Computed values

| Compound | Symmetry | System | Functional | Remark | Result | experiment |
|---|---|---|---|---|---|---|
| Ge3Sn | Cmcm, #63 | - | GFN1-xTB (tight binding) | - | average volume per atom 26.2 Å³ per atom | - |
| O2Sn | P3221, #154 | - | PET-MAD-S 1.6 (machine-learned potential) | - | average volume per atom 16.8 Å³ per atom | O2Sn (P42/mnm): volume = 11.91 Å³/atom (diffraction) |
| CsCl-type MgRh | Pm-3m, #221 | - | DFT (PBEsol) | doubtful | Fermi velocity averaged over the Fermi surface 5.851 10⁵ m/s | - |
| Mg2Zn3O5 | Cm | - | rigid-ion Morse (force field) | without LO-TO splitting | highest optical phonon frequency at Γ 656 cm^-1 | - |
| MoS4V | P-6m2, #187 | using the TaMoS4 cell parameters | DFT (PBE) | - | net spin moment 0.13 μB/atom | - |
| HfO8Zr3 | P-42m, #111 | biaxial ε_∥ = -1%, (110) plane | DFT (PBEsol) | - | strain along the (110) plane normal 0.824 % | - |
| GaN7Sc6 | R-3m, #166 | - | DFT (PBEsol) | - | average volume per atom 10.9 Å³ per atom | - |
| Ge2NbSc | Amm2, #38 | - | rSCAN | - | mean density of states in a window of roughly ±0.2 eV centred on E_F 0.528 states/eV per atom; Fermi velocity averaged over the Fermi surface 3.920 10⁵ m/s | - |